DFT results

formula	symmetry	expt.	method	remark	result
cubic NaBaIrH$_6$	No. 216	-	HSE06	-	calculated min. direct gap 4.59 eV
rhombohedral TlNdTe$_2$	No. 166	-	HSE06	4f levels left out	calculated min. direct gap 1.82 eV; calculated E$_{gap}$ with SO coupling 0.84 eV
brannerite-type ThTi$_2$O$_6$	-	density 6.13 g/cm³ (synthetic, calcined hydroxides, X-ray diffraction)	HSE06	-	calculated min. direct gap 4.99 eV; density ρ 6.11 g/cc; decomposition energy ΔE$_d$ (compound minus competing phases) -2 meV atom⁻¹
monoclinic Mg$_5$ZnO$_6$	No. 12	-	HSE06	-	calculated min. direct gap 5.94 eV
norsethite BaMg(CO$_3$)$_2$	No. 167	-	HSE06	-	calculated min. direct gap 6.28 eV
Ca2Ga2GeO7	P21	-	HSE06	-	calculated min. direct gap 5.06 eV
rhombohedral Na$_4$Al$_3$Si$_3$O$_{12}$(OH)	No. 161	-	HSE06	-	calculated min. direct gap 5.99 eV
La2ZnTiO6	P21/c	band gap 3.9 eV (powder, diffuse reflectance)	HSE06	-	calculated min. direct gap 4.70 eV
rhombohedral Ba$_3$Mn$_2$O$_8$	No. 166	-	r2SCAN	-	calculated min. direct gap 2.01 eV; calculated E$_{gap}$ with SO coupling 1.97 eV
rhombohedral ZnAlAsSe	No. 160	-	HSE06	-	calculated min. direct gap 2.48 eV
monoclinic PrMoO$_4$	No. 15	-	HSE06	4f levels left out	calculated min. direct gap 1.36 eV
orthorhombic Ba$_4$In$_6$O$_{13}$	No. 45	-	HSE06	-	calculated min. direct gap 1.63 eV
ZnGa3ON3	Pmn21	-	HSE06	-	calculated min. direct gap 2.78 eV; calculated E$_{gap}$ with SO coupling 2.78 eV
KTe2F9	P-1	-	HSE06	-	calculated min. direct gap 6.17 eV; calculated E$_{gap}$ with SO coupling 6.06 eV
α-LiPrW$_2$O$_8$	-	-	HSE06	4f levels left out	calculated min. direct gap 5.10 eV; calculated E$_{gap}$ with SO coupling 4.93 eV
orthorhombic Ba$_2$La$_2$O$_5$	No. 62	-	HSE06	-	calculated min. direct gap 3.92 eV
defect chalcopyrite CdGa$_2$Te$_4$	-	-	HSE06	-	calculated min. direct gap 1.95 eV; calculated E$_{gap}$ with SO coupling 1.63 eV
tetragonal In$_2$AlN$_3$	No. 119	-	HSE06	-	calculated min. direct gap 1.55 eV; calculated E$_{gap}$ with SO coupling 1.54 eV
tetragonal SrCuSeF	No. 129	SrCuSeF (P4/nmm): band gap 2.8 eV (film, UV-vis-NIR optical transmission)	HSE06	-	calculated min. direct gap 2.50 eV
rhombohedral BiSb$_3$Te$_6$	No. 160	BiSb3Te6 (alloy, R-3m): band gap 0.17 eV (FTIR absorption edge)	HSE06	-	calculated min. direct gap 0.59 eV; calculated E$_{gap}$ with SO coupling 0.08 eV
triclinic HfZr$_7$Mo$_4$O$_{16}$(PO$_4$)$_8$	No. 1	-	HSE06	-	calculated min. direct gap 4.85 eV; calculated E$_{gap}$ with SO coupling 4.84 eV; density ρ 3.43 g/cc; decomposition energy ΔE$_d$ (compound minus competing phases) 0 meV atom⁻¹
monoclinic C$_2$H$_6$O$_2$Se	No. 15	-	HSE06	-	calculated min. direct gap 6.17 eV; calculated E$_{gap}$ with SO coupling 6.17 eV
CsYSe2	R-3m	-	HSE06	-	calculated min. direct gap 3.43 eV; calculated E$_{gap}$ with SO coupling 2.48 eV
HgCdTeS	R3m	-	HSE06	-	calculated min. direct gap 0.31 eV; calculated E$_{gap}$ with SO coupling 0.00 eV
CsSmCdTe3	Cmcm	-	HSE06	4f levels left out	calculated min. direct gap 2.23 eV; calculated E$_{gap}$ with SO coupling 1.92 eV
trigonal Bi$_4$HgSe$_7$	No. 164	-	HSE06	-	calculated min. direct gap 0.75 eV; calculated E$_{gap}$ with SO coupling 0.20 eV
hexagonal La$_3$CdAlS$_7$	No. 173	-	HSE06	-	calculated min. direct gap 3.44 eV; calculated E$_{gap}$ with SO coupling 3.33 eV; density ρ 4.62 g/cc; decomposition energy ΔE$_d$ (compound minus competing phases) 24 meV atom⁻¹
trigonal CaAg$_2$Te$_2$	No. 164	-	HSE06	-	calculated min. direct gap 1.83 eV
YCu3S3	R-3	YCu3S3 (trigonal, P-3): band gap 1.78 eV (conductivity)	HSE06	-	calculated min. direct gap 2.52 eV; calculated E$_{gap}$ with SO coupling 2.21 eV
monoclinic HgGeS	No. 11	-	HSE06	-	calculated min. direct gap 1.89 eV; calculated E$_{gap}$ with SO coupling 1.05 eV; density ρ 6.27 g/cc; decomposition energy ΔE$_d$ (compound minus competing phases) 79 meV atom⁻¹
tetragonal Cd$_2$GaPN$_4$	No. 82	-	HSE06	-	calculated min. direct gap 3.23 eV; density ρ 6.50 g/cc; decomposition energy ΔE$_d$ (compound minus competing phases) 64 meV atom⁻¹
B-Ta$_2$O$_5$	No. 15	Ta2O5 (Amm2): band gap 4.0 eV (powder, diffuse reflectance)	HSE06	-	calculated min. direct gap 4.94 eV